Computed values

Al6ThLu (11-20) (space group #187), 12.6 Å film by DFT-r2SCAN => theoretical energy gap 0.00 eV
rutile TiO2 (100), 4.6 Å film by HSEsol => theoretical energy gap 4.89 eV; vs measured: bulk TiO2 (rutile, P42/mnm): band gap = 3.0 eV (bulk)
Al2B2As3Sb (010) (space group #8), 9.3 Å film by DFT-HSE06 => theoretical energy gap 1.10 eV
rutile ZnF2 (space group P42/mnm), (001) surface, 6.3 Å film by DFT (LDA) => theoretical energy gap 4.22 eV; vs measured: bulk ZnF2 (P42/mnm): band gap = 7.0 eV
MgSiO3, (100) film, about 10 Å thick (on the ordered crystal's own axes) by HSE06@PBE => theoretical energy gap 5.02 eV
hexagonal In2ZnS4 (space group #186) by PBEsol0 => theoretical energy gap 1.68 eV; vs measured: band gap = 2.29 eV (hexagonal layered, powder, UV-Vis diffuse reflectance)
AlIn2P2Sb (010) (space group #44), 10.6 Å film by DFT-r2SCAN => theoretical energy gap 0.62 eV
FeSi-type RuSi by DFT-HSE06 (remark: doubtful: the step to a band edge, which was taken from another method's bands, may not hold here) => theoretical energy gap 0.65 eV; vs measured: band gap = 0.26 eV (electrical transport)
CuI (space group #156), nanosheet, 1 layer by DFT (LDA) => theoretical energy gap 1.95 eV; vs measured: bulk CuI (F-43m): band gap = 2.95 eV (298 K)
YB2C2 (101) (space group #127), 7.3 Å film by DFT-PBE => theoretical energy gap 0.00 eV; vs measured: bulk YB2C2 (P4/mbm): band gap = 0 eV (a metal, no gap)
InSe (space group #160), nanosheet, 1 layer by HSE06+D3(BJ) => theoretical energy gap 2.50 eV; vs measured: InSe (layered, R3m): band gap = 1.25 eV (few layers, 300 K, photocurrent spectroscopy)
Cu5W (10-10) (space group #182), 3.9 Å film by DFT-r2SCAN => theoretical energy gap 0.00 eV
Ti2HfC3 (space group #164) by revPBE => theoretical energy gap 0.00 eV
Hf4AuCu (space group C2/m) by DFT-PBE => theoretical energy gap 0.00 eV
AlScO3 perovskite (001), 9.9 Å film by DFT-HSE06 => theoretical energy gap 5.14 eV
GaIn2Sb3 (11-20) (space group #156), 4.5 Å film by DFT-r2SCAN => theoretical energy gap 1.28 eV